## monoclinic C8H7NO2 (P2_1)
r²SCAN+D3(BJ) results
atomic volume: 9.4 Å^3/atom
measured: volume = 9.86 Å³/atom (110 K, diffraction)

## SrAs4O6Br2 (I4/mmm)
r²SCAN+D3(BJ) results
theoretical density: 5.309 g/cm^3
⟨d_NN⟩: 2.202 Å
cell parameter a: 3.599 Å
unit cell dimension c: 31.06 Å
As-site bond length averaged over the 4 nearest neighbours: 2.032 Å

## orthorhombic strontium peroxide (Pnma), +1.5% biaxial strain in the (010) plane, other dimensions held
PBEsol results
remark: doubtful
hole effective mass (harmonic mean over directions): 1.565 m_0
strain energy E_s: 3.047 meV/atom

## monoclinic niobium ditelluride, -1.5% biaxial strain in the (100) plane
r2SCAN results
d_max from Te to its first coordination shell: 2.931 Å

## hexagonal chromium diarsenide (P6_3/mmc)
PBEsol+DMFT results
calculated E_gap: 0.00 eV

## tetragonal UPt2Ge2 (I4/mmm)
r²SCAN-L results
net magnetization: 0.00 μB per atom

## orthorhombic Mn2PtAl3 (Pmmm), spins up-up-down-down
LDA results
remark: doubtful: it includes the strain energy of another functional's geometry
relative total energy (ferromagnetic start = 0): 1.130 meV per Mn atom

## Ti2MoRh (Pm-3m)
rSCAN results
remark: doubtful: it includes the strain energy of another functional's geometry
total-energy difference E − E(ordered Fm-3m): 1.808 meV/atom

## CoPSe (P213), on the lattice of CoPS
CAM-B3LYP results
calculated E_gap: 4.43 eV

## rhombohedral AuMg5Ga4 (R-3m)
PET-MAD-S 1.6 (machine-learned potential) results
lowest zone-center optical phonon frequency (negative if imaginary): 32.35 cm^-1

## MgPd2Ag (F-43m)
MACE-MPA-0 (machine-learned potential) results
total energy with respect to the P4/mmm structure: 94.95 meV/atom

## hexagonal palladium sulfide (P6_3/mmc)
LDA results
bulk elastic modulus: 162 GPa